With r²SCAN, we obtain for SmAg₂Ge₂ [I4/mmm] (remark: 4f moments left out) a magnetic moment per atom of 0.00 Bohr magnetons per atom.
Calculations on KMoO₃ [Pm3̄m] with r²SCANh yield a formation energy from the elements of -2.18 eV per atom.
Calculations on CaPtSn [Pnma] with r²SCAN yield a mean atomic volume of 22.4 Å3/atom.
With r²SCAN+U, we obtain for Mn₂SnCl₆ [Pnnm] a maximum local magnetic moment of 4.51 μ_B, a saturation magnetisation μ_0M_s of 0.00 T and an E(lowest non-FM order) − E(FM) of -15 meV per magnetic atom.
With r²SCAN, we obtain for NaYPb [F4̄3m] an E_hull (compound itself excluded from the hull) of 147 meV per atom.
Calculations on K₂PtS₂ [Immm] with HSEsol yield a mean atomic volume of 23.5 Å3/atom. Measurements on it find a volume of 23.82 Å³/atom (diffraction).
With r²SCAN+rVV10, we obtain for LiBeN [P2₁/c] a magnetic moment per atom of 0.00 Bohr magnetons per atom.
With r²SCAN, we obtain for CuNiWS₄ [P4̄2c] a volumetric mass density of 4.57 g cm⁻³ and a cohesive energy of the solid of 4.58 eV per atom.
With r²SCAN, we obtain for AgCN [R3m] a volumetric mass density of 4.07 g cm⁻³, an E_hull (compound itself excluded from the hull) of 475 meV per atom and a cohesive energy of the solid of 4.62 eV per atom. As measured, AgCN (R3m) has a density of 3.95 g/cm³ (given as specific gravity).
Calculations on Cs₄CdNi₃F₁₂ [R3̄m] with r²SCAN+U yield a maximum spin polarization of the current over all directions of 0.0 %, a largest altermagnetic band splitting of 0.00 eV and a mean altermagnetic band splitting of 0.000 eV.
Calculations on Li₈O(BO₃)₂ [P1̄] with r²SCAN yield a formation energy from the elements of -2.27 eV per atom.
Calculations on Li4P4O8N4H4·4H2O [P-1] with r²SCAN yield a mean atomic volume of 9.5 Å3/atom.
Calculations on Rb₂CoPdF₆ [Fm3̄m] (element: Pd) with r²SCAN+U+V (U and V by linear response) yield a r2SCAN+U+V band gap of 4.48 eV.
Calculations on ScZr₈In [P2₁/m] with r²SCAN yield a formation energy from the elements of -0.10 eV per atom.
Calculations on Ba₂BiF [C2/c] with r²SCAN yield a volumetric mass density of 5.86 g cm⁻³, an E_hull (compound itself excluded from the hull) of 83 meV per atom and a cohesive energy of the solid of 4.05 eV per atom.
With r²SCAN, we obtain for Fe3GaAs [P-6m2] a mean atomic volume of 13.9 Å3/atom.
Calculations on In₄As₂Se₃ [Imm2] with r²SCAN+rVV10 yield a mean atomic volume of 29.1 Å3/atom.
With r²SCAN+U+rVV10, we obtain for SrCrHO₂ [P4/mmm] a formation energy from the elements of -2.14 eV per atom.
With r²SCAN, we obtain for Na₃Zn₂SbO₆ [C2/m] a magnetic moment per atom of 0.00 Bohr magnetons per atom.
Calculations on Cs3Fe5O10 [P1] with r²SCAN+U yield a formation energy from the elements of -1.53 eV per atom.
Calculations on VMnCoB₂ [Imm2] with r²SCAN yield a formation energy from the elements of -0.49 eV per atom.
Calculations on ThOS [P4/nmm] with r²SCAN yield a modulus of elasticity in shear of 68 GPa and a modulus of elasticity of 177 GPa.
With r²SCAN, we obtain for the (210) facet of B2 RhZn a workfunction of 4.46 eV.
With PBEsol+DMFT at 600 K, paramagnetic, we obtain for Sr₂NiWO₆ [P2] (double counting: following, kelvin: 600) a DMFT band gap in the paramagnetic phase of 2.2 eV, a largest screened local moment along one axis from paramagnetic DMFT of 1.8 μ_B and a highest DMFT-calculated instantaneous local moment along the quantization axis of 1.89 μ_B. Measurements on Sr2NiWO6 (I4/m) find an optical gap of 3.17 eV (from a Tauc plot for direct transitions, at room temperature, by diffuse reflectance, on a powder).
Calculations on TlAgCd₂Te₃ [R3m] with r²SCAN+rVV10 yield a mean atomic volume of 32.3 Å3/atom.
With GGA-PBE, we obtain for CsPt₂Se₃ [R3̄m] a volumetric mass density of 7.01 g cm⁻³, an E_hull (compound itself excluded from the hull) of -35 meV per atom and a cohesive energy of the solid of 3.95 eV per atom.
Calculations on Mn₂TiRuO₆ [R3] with r²SCAN+U yield an E(lowest non-FM order) − E(FM) of 24 meV per magnetic atom.
With r²SCAN+U, we obtain for AgVF₇ [P2₁] a formation energy from the elements of -2.29 eV per atom.
Calculations on Mg₄Fe₃O₇ [R3̄m] with r²SCAN+rVV10 yield a formation energy from the elements of -2.27 eV per atom.
With r²SCAN+rVV10, we obtain for Ba₂ThAs₂ [R3̄m] a mean atomic volume of 38.8 Å3/atom.
Calculations on LiBO₂ [P2₁/c] with evGW0 yield a calculated bandgap energy of 9.56 eV. Experimentally, LiBO2 (P21/c) has an optical gap of 7.56 eV (vacuum-UV transmission cutoff).
With r²SCAN, we obtain for Heusler Ni₂ZnGe a bulk modulus B of 177 GPa.